First-principles data

With GGA-PBEsol, we obtain for γ'-MoC (P63/mmc) (at 12 GPa) an atomic volume of 9.9 Å^3/atom.
With GGA-PBEsol, we obtain for AgHg2InSe2S2 (Cm) an atomic volume of 26.2 Å^3/atom.
With GGA-PBEsol, we obtain for ordered Cd0.75Hg0.25S0.5Te0.5 (R3m) an atomic volume of 29.3 Å^3/atom.
With GGA-PBEsol, we obtain for CuInSiS4 (I-4) an atomic volume of 21.2 Å^3/atom.
With mBEEF, we obtain for YCuOSe (P4/nmm) (at 5 GPa) an atomic volume of 15.6 Å^3/atom.
With r²SCAN, we obtain for Ba2CuNiGe6 (Amm2) (at 8 GPa) an atomic volume of 18.9 Å^3/atom.
With r2SCAN+rVV10, we obtain for Fe3GaGe2 (Cmmm) an atomic volume of 14.4 Å^3/atom.
With r²SCAN, we obtain for Y3LuNi4Sb4 (P-43m) an atomic volume of 20.9 Å^3/atom.
Calculations on ordered HgS0.4Te0.6 (R3m) with r2SCAN+D3(BJ) yield an atomic volume of 31.0 Å^3/atom.
Calculations on MgBiO3 (R-3) (-2% biaxial strain in the (10-10) plane) with DFT-LDA yield an atomic volume of 13.1 Å^3/atom.
Calculations on Ga3B2P5 (Imm2) with HISS yield an atomic volume of 16.2 Å^3/atom.
With DFT-LDA, we obtain for L12 Pd3Sn (Pm-3m) (+1.5% biaxial strain in the (111) plane) an atomic volume of 15.5 Å^3/atom. In experiments on unstrained Pd3Sn (Pm-3m), the volume is 15.71 Å³/atom (diffraction).
With HSE, we obtain for Pb5C2Ge3 (Cm) an atomic volume of 25.7 Å^3/atom.
Calculations on YAgS2 (P2/m) with rMS-RPBEl yield an atomic volume of 23.9 Å^3/atom.
With GGA-PBEsol, we obtain for FeNi2Te3 (R-3c) an atomic volume of 17.3 Å^3/atom.
Calculations on Hf2TaMo3 (P4mm) with r²SCAN yield an atomic volume of 17.8 Å^3/atom.
With vdW-DF-cx, we obtain for MoPt2-type VPt2 (Immm) an atomic volume of 14.3 Å^3/atom. As measured, it has a volume of 14.39 Å³/atom (diffraction).
With HSE, we obtain for YLuZrP3 (Cmcm) an atomic volume of 20.5 Å^3/atom.
Calculations on La4SnPb3O4 (I4mm) with GGA-PBEsol yield an atomic volume of 23.3 Å^3/atom.
With MS0, we obtain for TiNbMoSi (P4mm) an atomic volume of 15.6 Å^3/atom.
Calculations on Sc2Te3 (scandium(III) telluride) (C2/c) with GGA-PBEsol yield an atomic volume of 28.6 Å^3/atom. As measured, Sc2Te3 (Fddd) has a volume of 29.41 Å³/atom (298 K, diffraction).
Calculations on CuZnGaSe3 (Cm) with HSE yield an atomic volume of 22.5 Å^3/atom.
With PET-OMAD-S+D3(BJ) (machine-learned potential), we obtain for wurtzite BP (P63mc) (+1.6% uniaxial strain along [0001]) an atomic volume of 11.5 Å^3/atom. Experiment gives unstrained BP (F-43m) a volume of 11.68 Å³/atom (diffraction).
With r²SCAN, we obtain for Sr8RuIr3 (Pm-3m) (+1% uniaxial strain along [111]) an atomic volume of 31.4 Å^3/atom.
With AM05, we obtain for RbK2TaSe4 (I-42m) an atomic volume of 37.7 Å^3/atom.
Calculations on Ba2PCl (R-3m) with PET-OMAD-S (machine-learned potential) yield an atomic volume of 34.2 Å^3/atom. Experiment gives Ba2PCl (R-3m) a volume of 35.15 Å³/atom (diffraction).
Calculations on SnSi2 (I4_1/amd) with PET-MAD-S 1.6 (machine-learned potential) yield an atomic volume of 24.6 Å^3/atom.
Calculations on HfW2N (P4/nmm) with MACE-MPA-0 (machine-learned potential) yield an atomic volume of 13.9 Å^3/atom.
Calculations on PtPbSbO6 (P312) with GGA-PBEsol yield an atomic volume of 13.5 Å^3/atom.
With PBEsol+D3(BJ), we obtain for spinel ZnGa2O4 (Fd-3m) an atomic volume of 10.4 Å^3/atom.
With GGA-PBEsol, we obtain for Co5As (Cmmm) an atomic volume of 10.7 Å^3/atom.
Calculations on Ag3AuSe2 (R-3m) with GGA-PBEsol yield an atomic volume of 28.1 Å^3/atom. In the lab, Ag3AuSe2 (I4132) shows a volume of 20.52 Å³/atom (diffraction).